formula, symmetry, system, functional, remark, result, experiment
Pd3Fe2, I4/mmm, -, EAM (force field), doubtful: it relaxed to a cell whose proportions differ from the given one's by over 8%, volume per atom 13.5 Å^3/atom, -
CoPtGeSi, Pmc21, -, GGA-PBEsol, -, formation energy from the elements -0.54 eV per atom, -
Mo3WS8, Pmm2, "(010) biaxial strain, ε = -1%", PBE+D3(BJ), -, volume per atom 17.0 Å^3/atom, -
maldonite (BiAu2), -, under 1 GPa pressure, GGA-PBE, -, cell parameter a 8.056 Å; mass density 15.32 g/cm3; avg. NN distance r_NN 3.012 Å; shortest Bi–X distance (X in the first shell) 3.340 Å; first-shell Bi bond distance (max.) 3.488 Å; volume change -0.954 %, "BiAu2 (maldonite, Fd-3m) at ambient pressure: a = 7.98 Å, density 15.46 g/cm³"
ZnCdO2, Cm, "ordered, space group Cm, 44% unlike pairs", GGA-PBEsol, -, mass density 6.253 g/cm3; avg. NN distance r_NN 2.017 Å; cell parameter a 17.88 Å; length of lattice vector b 3.366 Å; c-axis length 5.881 Å; conventional unit cell angle β 109.2 degrees, -
AgNa2I3, P-3m1, -, DFT-LDA, -, volume per atom 29.0 Å^3/atom, -
VNbWSi6, P2, -, GGA-PBE, -, shortest Nb–X distance (X in the first shell) 2.583 Å; first-shell Nb bond distance (max.) 2.740 Å, -
Zr2PbSrO6, Pmm2, lattice parameters set to CaPbZr2O6 values, GGA-PBE, -, "avg. NN distance r_NN 2.143 Å; ⟨d_NN⟩ (Sr site, 4-fold coordination) 2.673 Å", -
AlScYN3, Imm2, under 8 GPa pressure, GGA-PBEsol, -, direction-averaged hole mass m_h (harmonic mean) 0.422 m_e, -
AlGa4N5, R-3m, -, PET-MAD-S 1.6 (machine-learned potential), without LO-TO splitting, highest-frequency Γ mode without LO–TO splitting 709 1/cm, -
lead monotelluride, P63/mmc, "(0001) biaxial strain, ε = -3%", GFN1-xTB (tight binding), -, volume per atom 29.4 Å^3/atom, unstrained PbTe (Fm-3m): volume 33.73 Å³/atom (diffraction)
C14 Laves phase Fe2Nb, P63/mmc, -, SevenNet-l3i5 (machine-learned potential), -, formation energy from the elements -0.18 eV per atom, "formation enthalpy -61.505 kJ/mol, or -0.21249 eV/atom (298 K)"
GeSi2O6, C222, "[001] axis strained by +3%, remaining dimensions unchanged", GGA-PBEsol, -, effective mass of electrons 0.53 m_e, -
AlGa3B2N6, Cm, -, GGA-PBEsol, -, volume per atom 9.3 Å^3/atom, -
Si2CGe, P-4m2, -, GGA-PBE, -, volume per atom 15.3 Å^3/atom, -
GaAlSe2Te, R3m, lattice parameters set to SbGaSe2Te values, PBE+D3(BJ), -, Fermi-level density of states 0.336 states/eV per atom, -
KSi3VO9, P-6c2, -, r²SCAN, -, maximum local spin moment 0.000 Bohr magnetons, -
WCrN2, R-3m, -, PET-OMat-S (machine-learned potential), not the ground state, formation energy from the elements -0.20 eV per atom, -
Zr3CN, R3c, -, PET-OMat-S (machine-learned potential), -, VRH shear modulus G 96.30 GPa; polycrystalline Young's modulus (Hill) 244.4 GPa; elastic constant C11 302.6 GPa; elastic constant C12 114.3 GPa; elastic constant C13 108.5 GPa; elastic constant C33 319.4 GPa, -
ZnCd3S2Se2, P3m1, -, HSE, -, calculated bandgap energy 1.74 eV, -
Bi2ZrMg, R-3m, -, MACE-MPA-0 (machine-learned potential), -, VRH shear modulus G 19.92 GPa; polycrystalline Young's modulus (Hill) 52.85 GPa; elastic constant C11 83.07 GPa; elastic constant C12 26.79 GPa; elastic constant C13 44.58 GPa; elastic constant C33 60.44 GPa, -
ZnCdSrAs2, P3m1, "(0001) biaxial strain, ε = +2%", SevenNet-l3i5 (machine-learned potential), without LO-TO splitting, highest-frequency Γ mode without LO–TO splitting 162 1/cm, -
Li2SrTa2O7, I4/mmm, -, GGA-PBE, -, volume per atom 12.2 Å^3/atom, volume 11.83 Å³/atom (diffraction)
Al8Co4Y, I4/mmm, -, PET-OMat-S (machine-learned potential), -, lowest Γ-point phonon frequency excluding acoustic modes (imaginary reported as negative) 121.4 1/cm, -